Calculations on SnSi2 (Cm) (+3.6% uniaxial strain along [100]) with PBEsol yield a volume of 24.7 Å³/atom.
With PBEsol, we obtain for CoNiCu (C2) a density of states within about 0.2 eV of the Fermi level of 1.197 states/eV per atom, a spin polarisation near the Fermi level of -72.83 % and a largest spin moment on one atom of 1.631 μB.
Calculations on tetragonal GeBi2Te4 (#119) with MACE-MPA-0 (machine-learned potential) (remark: without LO-TO splitting) yield a highest zone-center phonon frequency of 107 cm-1. Experiment gives GeBi2Te4 (R-3m) a highest zone-centre phonon of 152 cm⁻¹ (single crystal, 300 K, Raman scattering).
With GW (G₀W₀@PBE), we obtain for Ge2SSe (P21/m) (+3.6% biaxial strain in the (001) plane) a calculated band gap of 1.43 eV. In the lab, unstrained Ge2SSe (alloy, Pnma) shows a band gap of 1.38 eV (polarised absorption and photoreflectance).
With PBEsol, we obtain for a two-dimensional crystal of chromium diselenide (CrSe2) (on the lattice of VSe2) a density of states within about 0.2 eV of the Fermi level of 0.979 states/eV per atom, a spin polarisation near the Fermi level of 81.72 % and a largest spin moment on one atom of 2.240 μB.
Calculations on tetragonal Ba2TiSnO6 (#123) (+1% biaxial strain in the (001) plane) with MACE-MPA-0 (machine-learned potential) yield an energy relative to the unstrained cell of 2.333 meV/atom and a mean in-plane stress, positive in tension of 2.639 GPa.
With GFN1-xTB (tight binding), we obtain for zinc blende gallium mononitride (-1.2% biaxial strain in the (001) plane) an energy relative to the unstrained cell of 1.758 meV/atom and a mean in-plane stress, positive in tension of -1.831 GPa.
With PBE+D3(BJ), we obtain for orthorhombic HfZrSi2O8 (#38) (at 6 GPa) a lattice constant a of 3.557 Å, a lattice constant b of 6.095 Å, a lattice constant c of 11.20 Å, a density of 6.208 g/cm³, a mean distance to the nearest neighbour of 1.858 Å and a shortest distance from O to its first shell of neighbours of 1.725 Å.
With PBE+U, we obtain for V3MnO4F4 (Ama2) a volume of 11.6 Å³/atom.
Calculations on hexagonal KNa3GdPb6 (#194) with PBE+U yield a largest spin moment on one atom of 7.060 μB.
With r2SCAN, we obtain for C16 Zr2Ni (+1.5% biaxial strain in the (100) plane) a lattice constant c of 5.323 Å, a density of 7.225 g/cm³, a mean distance to the nearest neighbour of 2.705 Å, a shortest distance from Ni to its first shell of neighbours of 2.662 Å, a longest distance from Ni to its first shell of neighbours of 2.781 Å and a strain normal to the (100) plane of -1.952 %. Measurements on unstrained Zr2Ni (I4/mcm) find a density of 7.234 g/cm³ (single crystal, 293 K). Measurements on unstrained Zr2Ni (CuAl2 type, I4/mcm) find a = 6.49, c = 5.27 Å.
Calculations on LaRhAs (I41md) (+3% uniaxial strain along [110], other dimensions held) with r2SCAN yield a density of states within about 0.2 eV of the Fermi level of 0.536 states/eV per atom, an energy relative to the unstrained cell of 8.438 meV/atom and a uniaxial stress, positive in tension of 4.070 GPa.